Computed values

[DFT (PBE)] defect chalcopyrite MnGa₂S₄: energy of formation = -0.7 eV/atom
[r2SCAN+rVV10] cubic Cs₂NaSb in F4̄3m: energy of formation = -0.5 eV/atom
[r2SCAN+U+rVV10] LiVCl3 in P-31m: energy of formation = -1.8 eV/atom
[DFT (r2SCAN)] Cu2TaNbO6 in R-3: energy of formation = -2.2 eV/atom
[r2SCAN+rVV10] tetragonal YGeTe in P4/nmm: energy of formation = -1.0 eV/atom
[r2SCAN+rVV10] hexagonal TaNi₆Al in P6₃/mmc: energy of formation = -0.4 eV/atom
[DFT (PBE)] hexagonal LiWN₂ in P6₃/mmc: energy of formation = -0.5 eV/atom
[r2SCAN+rVV10] orthorhombic (NO₂)BiF₆ in Cmmm: energy of formation = -1.5 eV/atom
[DFT (r2SCAN)] Co2P in Fm-3m: energy of formation = -0.5 eV/atom; vs expt.: Co2P (Pnma): formation enthalpy -196 kJ/mol, or -0.677 eV/atom (298 K)
[DFT (r2SCAN)] rock salt ScSb in Fm3̄m: energy of formation = -1.1 eV/atom; vs expt.: formation enthalpy -224 kJ/mol (298 K, direct synthesis calorimetry)
[DFT (PBE)] rhombohedral Ti₄B₆N in R3̄m, spin-restricted: energy of formation = -1.1 eV/atom
[DFT (r2SCAN)] monoclinic Li₄Ti₃O₈ in C2: energy of formation = -2.9 eV/atom
[r2SCAN+U] monoclinic VO in C2/m: energy of formation = -2.1 eV/atom; vs expt.: VO (face-centred cubic, Fm-3m): formation enthalpy -431.8 kJ/mol, or -2.238 eV/atom (298 K)
[DFT (r2SCAN)] monoclinic NiCuAl₃ in P2₁/m: energy of formation = -0.5 eV/atom
[r2SCAN+rVV10] (H3O)4K3Li(SO4)4 in Pc: energy of formation = -1.5 eV/atom
[HSEsol] tetragonal Li₂CdGeSe₄ in I4̄: energy of formation = -0.9 eV/atom
[r2SCAN+rVV10] rhombohedral Ca₈Mn₂Se₃S₇ in R3̄m: energy of formation = -2.1 eV/atom
[DFT (PBE)] orthorhombic LaLu₂BiO₆ in Pmn2₁: energy of formation = -2.9 eV/atom
[DFT (r2SCAN)] CsRbAgF6 in Cm: energy of formation = -2.0 eV/atom
[DFT (PBE)] LuIn3 in Pm-3m: energy of formation = -0.3 eV/atom
[HSEsol] tetragonal AgBS₂ in P4̄m2: energy of formation = -0.3 eV/atom
[DFT (r2SCAN)] anti-CdI2-type Ti₂O: energy of formation = -2.0 eV/atom
[r2SCAN+rVV10] tetragonal Ra(PF₆)₂ in P4̄m2: energy of formation = -3.1 eV/atom
[DFT (r2SCAN)] tetragonal CeCoSiH in P4/nmm: energy of formation = -0.7 eV/atom